DFT results

In the lab, unstrained CaHBr (P4/nmm) shows a volume of 19.62 Å³/atom (diffraction). With revPBE+D3(BJ), we obtain for PbFCl-type CaHBr ((001)-plane biaxial strain: -1%) (remark: doubtful: it relaxed to a cell whose proportions differ from the given one's by over 8%) an atomic volume of 18.2 A^3/atom. With DFT (PBEsol), we obtain for Pt₃NiGe₂Si₂ (Pm) (-1.2% [001] uniaxial strain) an atomic volume of 14.8 A^3/atom. Calculations on TaRuIrCo (Pmmm) with DFT (PBEsol) yield an atomic volume of 13.6 A^3/atom. With optB86b-vdW, we obtain for YScIn₂N₄ (Pmm2) (+1.6% [100] uniaxial strain) an atomic volume of 13.0 A^3/atom. Calculations on Al₂NP (P3̄m1) with r2SCAN+rVV10 yield an atomic volume of 11.6 A^3/atom. In experiments on LiNbO3 (R-3c), the volume is 10.29 Å³/atom (diffraction). With PET-OMat-S (machine-learned potential), we obtain for paraelectric LiNbO₃ an atomic volume of 11.1 A^3/atom. Calculations on Sc₃AlO₆ (Cm) with DFT (PBE) yield an atomic volume of 11.6 A^3/atom. When MoGe2 (Pnma) is measured, the volume is 15.65 Å³/atom (diffraction). Calculations on orthorhombic MoGe₂ with SevenNet-0 (machine-learned potential) yield an atomic volume of 16.1 A^3/atom. With GFN1-xTB (tight binding), we obtain for In3Ga2AlN6 (P3m1) (-3% uniaxial strain along [11-20]) an atomic volume of 14.8 A^3/atom. Calculations on ordered LiMg₀.₅Hg₀.₅ (Fm3̄m) with DFT-LDA yield an atomic volume of 16.5 A^3/atom. With DFT-LDA, we obtain for CoCuAl₄ (I422) an atomic volume of 13.5 A^3/atom. Experimentally, unstrained V5B2Si (I4/mcm) has a volume of 11.38 Å³/atom (diffraction). With PET-OMat-S (machine-learned potential), we obtain for V₅B₂Si T2 phase (-1.2% [100] uniaxial strain) an atomic volume of 11.2 A^3/atom. Experiment gives unstrained SiO2 (Fd-3m) a volume of 15.04 Å³/atom (diffraction). With DFT (PBEsol), we obtain for SiO₂ (Fd3̄m) (+1.2% [111] uniaxial strain) an atomic volume of 17.2 A^3/atom. With DFT-LDA, we obtain for FeCo₂Ni (P4/mmm) an atomic volume of 10.2 A^3/atom. With Tersoff (force field), we obtain for ordered Ge₀.₇₅Si₀.₂₅ (P3m1) an atomic volume of 21.9 A^3/atom. With DFT (PBEsol), we obtain for FePtPdNi (Pmmm) an atomic volume of 13.1 A^3/atom. With DFT-LDA, we obtain for RuAl₂ (I4/mmm) an atomic volume of 13.4 A^3/atom. With DFT (PBEsol), we obtain for RuCo2Ni2Si10 (R3m) (-1.5% uniaxial strain along [1-100]) an atomic volume of 13.0 A^3/atom. With PET-OMat-S (machine-learned potential), we obtain for LiAsF6 (R-3) an atomic volume of 12.7 A^3/atom. Calculations on Ti₂PdNiSi₄ (Pm) with DFT (PBEsol) yield an atomic volume of 14.1 A^3/atom. Calculations on Mg₄Sb₂Se (P4/mmm) with PET-OMat-S (machine-learned potential) yield an atomic volume of 27.4 A^3/atom. With DFT (PBEsol), we obtain for LaPd₂Ge₂ (I4/mmm) (-3% [001] uniaxial strain) an atomic volume of 18.9 A^3/atom. Calculations on Pt₃Ni₃Al₂ (Pmmm) ((001)-plane biaxial strain: +0.8%) with PET-OMat-S (machine-learned potential) yield an atomic volume of 13.3 A^3/atom. Experiment gives CdF2 (Fm-3m) a volume of 13.03 Å³/atom (diffraction). Calculations on fluorite CdF₂ (Fm3̄m) with PBEsol+D3(BJ) yield an atomic volume of 12.9 A^3/atom. Calculations on HfGeSi₄N₈ (I4̄) with GFN1-xTB (tight binding) yield an atomic volume of 11.3 A^3/atom. In experiments on Li7SbO6 (R3), the volume is 9.05 Å³/atom (diffraction). Calculations on Li₇SbO₆ (R3) with DFT (PBEsol) yield an atomic volume of 9.3 A^3/atom. Calculations on BaSrTiSnO₆ (Pmmm) with LDA+U yield an atomic volume of 12.8 A^3/atom. With PET-OMat-S+D3(BJ) (machine-learned potential), we obtain for Ti₂NbVO₈ (Cm) ((001)-plane biaxial strain: -2%) an atomic volume of 12.4 A^3/atom. Calculations on V₂WRe (Fm3̄m) with PET-OMat-S (machine-learned potential) yield an atomic volume of 14.3 A^3/atom. Calculations on K2NiF4-type Ba₂RuO₄ (I4/mmm) with MACE-MPA-0 (machine-learned potential) yield an atomic volume of 15.9 A^3/atom. With WC, we obtain for PtNiGeSi (Pm) (at 10 GPa) an atomic volume of 13.5 A^3/atom. Measurements on unstrained HfN (Fm-3m) find a volume of 11.53 Å³/atom (diffraction). With PW91, we obtain for B3 HfN ((001)-plane biaxial strain: -2.4%) an atomic volume of 14.4 A^3/atom.